{"compound": "Ag4Si2TeSSe4", "space_group": "Cm", "system": "1 + 1 superlattice", "method": "DFT-LDA", "atomic volume [Å³ per atom]": 23}
{"compound": "orthorhombic Ta2Nb2FePt", "space_group": "#65", "system": "periodic 2/2 multilayer", "method": "SevenNet-0 (machine-learned potential)", "atomic volume [Å³ per atom]": 17}
{"compound": "tetragonal In (indium)", "space_group": "#139", "method": "r2SCAN-L", "atomic volume [Å³ per atom]": 28, "measured": "volume 25.49 Å³/atom (diffraction)"}
{"compound": "hexagonal YGaCO", "space_group": "#186", "method": "HSE06 hybrid DFT", "atomic volume [Å³ per atom]": 14}
{"compound": "orthorhombic LiBaCaCuO4", "space_group": "#25", "system": "periodic 2/2 multilayer", "method": "r2SCAN meta-GGA", "atomic volume [Å³ per atom]": 13}
{"compound": "1T-germanium disulfide", "space_group": "#164", "method": "DFT-LDA", "atomic volume [Å³ per atom]": 19, "measured": "GeS2 (I-42d): volume 22.88 Å³/atom (diffraction)"}
{"compound": "In2Ga2N3As", "space_group": "P3m1", "method": "r2SCAN meta-GGA", "atomic volume [Å³ per atom]": 16}
{"compound": "monoclinic TaAs2 (tantalum diarsenide)", "space_group": "#12", "method": "r2SCAN meta-GGA", "atomic volume [Å³ per atom]": 18}
{"compound": "tetragonal TaNb2Ge2", "space_group": "#127", "method": "DFT (PBEsol)", "atomic volume [Å³ per atom]": 16}
{"compound": "yuanjiangite (AuSn)", "method": "r2SCAN+D3(BJ)-ATM", "atomic volume [Å³ per atom]": 23, "measured": "volume 22.35 Å³/atom (diffraction)"}
{"compound": "tetragonal LaCePt8", "space_group": "#129", "system": "periodic 2/2 multilayer", "method": "LDA+SOC", "atomic volume [Å³ per atom]": 18}
{"compound": "monoclinic Nb5Ru", "space_group": "#12", "method": "DFT (PBEsol)", "atomic volume [Å³ per atom]": 17}
{"compound": "La2Co2Si3Ge3", "space_group": "Pmn21", "system": "2 + 2 superlattice", "method": "PET-OMat-S (machine-learned potential)", "atomic volume [Å³ per atom]": 18}
{"compound": "Zr8FeNiCo2", "space_group": "P422", "system": "1 + 1 superlattice", "method": "r2SCAN meta-GGA", "atomic volume [Å³ per atom]": 18}
{"compound": "orthorhombic Pd3Ag2Sb", "space_group": "#65", "method": "PET-MAD-S 1.6 (machine-learned potential)", "atomic volume [Å³ per atom]": 17}
{"compound": "tetragonal TaPdPtNi", "space_group": "#129", "system": "periodic 1/1 multilayer", "method": "DFT (PBEsol)", "atomic volume [Å³ per atom]": 14}
{"compound": "AgAuAl2S4", "space_group": "P3m1", "system": "1 + 1 superlattice", "method": "DFT (PBEsol)", "atomic volume [Å³ per atom]": 18}
{"compound": "orthorhombic Ti4MnCr", "space_group": "#67", "system": "periodic 2/2 multilayer", "method": "DFT (PBEsol)", "atomic volume [Å³ per atom]": 14}
{"compound": "orthorhombic ZrTiSi2O8", "space_group": "#51", "system": "periodic 2/2 multilayer", "method": "rigid-ion Morse (force field)", "atomic volume [Å³ per atom]": 11}
{"compound": "Na2NbCl2Br4", "space_group": "C2/m", "method": "DFT (PBEsol)", "atomic volume [Å³ per atom]": 28}
{"compound": "rock-salt lead selenide", "method": "DFT-LDA", "atomic volume [Å³ per atom]": 27, "measured": "volume 28.67 Å³/atom (298 K, diffraction)"}
{"compound": "orthorhombic IrGe", "space_group": "#62", "method": "DFT (PBEsol)", "atomic volume [Å³ per atom]": 15, "measured": "volume 15.37 Å³/atom (diffraction)"}
{"compound": "monoclinic Ba2CPNBr2", "space_group": "#8", "method": "PET-OMat-S (machine-learned potential)", "atomic volume [Å³ per atom]": 32}
{"compound": "HfTiO", "space_group": "P2/m", "system": "1 + 1 superlattice", "method": "SevenNet-0 (machine-learned potential)", "atomic volume [Å³ per atom]": 14}
{"compound": "tetragonal WV4", "space_group": "#87", "method": "MACE-MPA-0 (machine-learned potential)", "atomic volume [Å³ per atom]": 14}
{"compound": "monoclinic Ta6FeRu", "space_group": "#12", "system": "periodic 2/2 multilayer", "method": "DFT (PBEsol)", "atomic volume [Å³ per atom]": 16}
{"compound": "Co4Al4GaGe", "space_group": "P-3m1", "system": "2 + 2 superlattice", "method": "SevenNet-l3i5 (machine-learned potential)", "atomic volume [Å³ per atom]": 14}
{"compound": "monoclinic HgCdS2", "space_group": "#8", "method": "Stillinger-Weber (force field)", "atomic volume [Å³ per atom]": 25}
{"compound": "monoclinic RbScSeS", "space_group": "#7", "system": "periodic 2/2 multilayer", "method": "DFT (PBEsol)", "atomic volume [Å³ per atom]": 25}
{"compound": "monoclinic BaSrCu6Si2", "space_group": "#11", "system": "periodic 2/2 multilayer", "method": "SevenNet-0 (machine-learned potential)", "atomic volume [Å³ per atom]": 19}
{"compound": "tetragonal Pd2AgZn", "space_group": "#123", "method": "DFT (PBEsol)", "atomic volume [Å³ per atom]": 15}
{"compound": "B8 barium oxide", "method": "DFT-LDA", "atomic volume [Å³ per atom]": 19}